Computed values

Within rigid-ion Morse (force field), alpha-cristobalite SiO2 (P43212) is found to have a volume of 13.3 Å³/atom. As measured, it has a volume of 14.35 Å³/atom (diffraction).

A nanosheet of 2H-lead diiodide (1 layer thick) was studied in r2SCAN+D3(BJ), where its ionization energy equals 6.65 eV.

V$_{Mg}^{0}$ in rhombohedral MgY$_2$ (R32, #155) (supercell of 24 atoms) was studied in GGA-PBEsol, where its mean outward shift of the defect site's first shell of neighbours equals 0.010 Å and its largest shift of a host atom equals 0.077 Å.

monoclinic ordered Cd$_{0.5}$Hg$_{0.5}$Te (Cm, #8) was studied in GGA-PBEsol, where its energy of formation equals -0.26 eV/atom.

Within WC, tetragonal HfTaC$_2$ (P4/mmm, #123) is found to have a density of states within about 0.4 eV of the Fermi level of 0.246 states/eV per atom.

Within GGA-PBEsol, hexagonal LiIr (11$\bar{2}$0) (P$\bar{6}$m2, #187) (4.0 Å thick film) is found to have a mean distance to the nearest neighbour of 2.563 Å, a distance between the film's outermost nuclei of 3.160 Å and a shortest distance between two atoms of 2.382 Å.

Within GGA-PBE, C$_{N}^{0}$ in orthorhombic Nb$_2$CN (Pmmn, #59) (supercell of 32 atoms) is found to have a density of states within about 0.4 eV of the Fermi level of 0.391 states/eV per atom.

Within DFT-LDA, trigonal MgBeO$_2$ (11$\bar{2}$0) (P3m1, #156) (4.5 Å thick film) is found to have an electron affinity of 2.54 eV.

A neutral N vacancy (site 9 of 16) in Si2GeN4 (P1) (28-atom cell, from the pure elements) was studied in r2SCAN+rVV10 (remark: doubtful: it includes the strain energy of another functional's geometry), where its defect formation energy equals 4.70 eV.

trigonal SnCSi (P3m1, #156) was studied in r2SCAN+rVV10, where its energy of formation equals 0.45 eV/atom.

ilmenite-type MgGeO3 (R-3) was studied in rigid-ion Morse (force field), where its highest zone-centre vibration of the computed cell equals 864.4 cm⁻¹.

InGa3Sb4 (P-43m) was studied in GGA-PBEsol, where its bulk modulus equals 50 GPa.

Within DFT-LDA, tetragonal Co$_2$NiSi$_6$ (I4/mmm, #139) is found to have a density of states within about 0.2 eV of the Fermi level of 0.236 states/eV per atom.

tetragonal Hf$_2$TiC$_3$ (I4/mmm, #139) was studied in r2SCAN+rVV10, where its volume equals 11.7 Å³/atom.

monoclinic Cd$_3$Hg$_3$Se$_2$STe$_3$ (Cm, #8) was studied in PET-OMat-S (machine-learned potential), where its shear modulus (Hill average) equals 12.70 GPa, its Young's modulus (Hill average) equals 34.34 GPa, its highest zone-centre vibration of the computed cell equals 238.2 cm⁻¹, its energy of mixing from CdHgSeTe and CdHgSTe in the R3m structure equals -0.662 meV/atom, its Poisson's ratio (Hill average) equals 0.352 and its longitudinal speed of sound in a polycrystal equals 2.958 km/s.

rhombohedral ordered Mg$_{0.5}$Zn$_{0.5}$SnO$_3$ (R3, #146) was studied in r2SCANh (remark: doubtful: it includes the strain energy of another functional's geometry), where its energy of mixing from ZnSnO3 and MgSnO3 in the R32 structure equals -3.707 meV/atom.

Within PET-OMat-S (machine-learned potential), orthorhombic FeNiB$_2$ (Amm2, #38) is found to have an energy of formation of -0.30 eV/atom.

V substituting for Ti in LiSrTiH6 (F-43m) (1 in 4) was studied in HSE03 (remark: doubtful), where its calculated widest gap near the Fermi level equals 1.076 eV.

orthorhombic YScInN$_3$ (Cmmm, #65) was studied in GGA-PBEsol, where its calculated widest gap near the Fermi level equals 0.574 eV and its calculated gap between filled and empty levels equals 0.574 eV.

Within optB88-vdW, Y$_{Hf}$ (next to 6 Se) in monoclinic HfTaSe$_3$Te (Pm, #6) (dopant: Y, 12.5%) (remark: doubtful: the cells may differ in a second way, such as a distortion that only some of them made, so their differences needn't come from the stated change) is found to have a density of states within about 0.4 eV of the Fermi level of 0.347 states/eV per atom.

monoclinic caustic soda (010) (10.1 Å thick film) was studied in r²SCAN, where its electron affinity equals 1.12 eV.

P$_{As}$ (next to 4 Ga) in orthorhombic ordered Ga$_{0.75}$Al$_{0.25}$As (Amm2, #38) (substituted fraction x = 1/16) was studied in HSE06@PBE, where its calculated widest gap near the Fermi level equals 1.219 eV and its calculated gap between filled and empty levels equals 1.219 eV. Experimentally, Ga0.75Al0.25As (alloy, F-43m) has a band gap of 1.81 eV (film, 300 K, direct, reflectivity).

tetragonal ordered In$_{0.6}$Ga$_{0.4}$P (100) (I$\bar{4}$m2, #119) (8.2 Å thick film) was studied in GGA-PBE, where its surface energy equals 0.61 J/m2.

Within PET-OMat-S (machine-learned potential), Ca3AsBr3 (Pm-3m) is found to have a longitudinal speed of sound in a polycrystal of 4.397 km/s, a transverse speed of sound in a polycrystal of 2.625 km/s and an elastic Debye temperature of 277.4 K.

Al$_{Sb}^{0}$ in cubic aluminium antimonide (supercell of 32 atoms) was studied in GGA-PBE (remark: doubtful), where its net spin moment of the cell equals 0.221 μB and its largest spin moment on one atom equals 0.011 μB.

trigonal Ni$_2$Ga$_3$ (P$\bar{3}$m1, #164) was studied in GGA-PBE, where its lattice constant a equals 4.076 Å, its lattice constant c equals 4.934 Å, its density equals 7.641 g/cm³, its mean distance to the nearest neighbour equals 2.457 Å and its shortest distance between two atoms equals 2.455 Å. In experiments on Ni2Ga3 (P-3m1), a = 4.054, c = 4.882 Å (β', trigonal or hexagonal).

Within DFT-LDA, monoclinic SnGe$_3$AsS$_2$Cl (Pm, #6) (remark: doubtful) is found to have a mean electron mass of 0.28 m_e.

A neutral Si-on-Co antisite in CoNiSi4 (Pmmn) (24-atom cell) was studied in GGA-PBEsol, where its mean outward shift of the defect site's first shell of neighbours equals 0.114 Å and its largest shift of a host atom equals 0.126 Å.

Within vdW-DF-C09, a nanosheet of monoclinic ordered WS$_{1.5}$Se$_{0.5}$ (Pm, #6) (1 layer thick) (remark: doubtful) is found to have an electron affinity of 3.77 eV.

Within HSE06@PBE, orthorhombic ordered Hf$_{0.5}$Zr$_{0.5}$O$_2$ (010) (Pmmn, #59) (3.6 Å thick film) is found to have a calculated band gap of 5.54 eV.

monoclinic ordered Hf$_{0.75}$Zr$_{0.25}$N (C2/m, #12) was studied in GGA-PBEsol, where its volume equals 11.5 Å³/atom.

N$_{i}^{0}$ in rock-salt lanthanum monoselenide (lanthanum-rich, 32 atoms/cell) was studied in SevenNet-l3i5 (machine-learned potential), where its defect formation energy equals -0.75 eV.